Formula, Space group, System, Functional, Result, expt.
tetragonal TaSbO₅, "I4mm, tetragonal", -, DFT (PBEsol), density 4.890 g/cm3; avg. NN distance r_NN 1.902 Å; cell parameter a 5.298 Å; c 9.260 Å; Sb-site bond length averaged over the 5 nearest neighbours 1.922 Å, -
HfZrNb2O8, C222, -, SevenNet-l3i5 (machine-learned potential), incompressibility 169 GPa, -
hexagonal ordered W₀.₅Mo₀.₅Co₃, "P6̄m2, hexagonal", at 10 GPa, SCAN, magnetization M 0.4 μB per atom, -
trigonal La₂O₂Se (lanthanum oxyselenide), "P3̄m1, trigonal", -3% biaxial strain in the (0001) plane, DFT (PBE), V/N 20 A^3/atom, unstrained La2O2Se (P-3m1): volume = 20.44 Å³/atom (diffraction)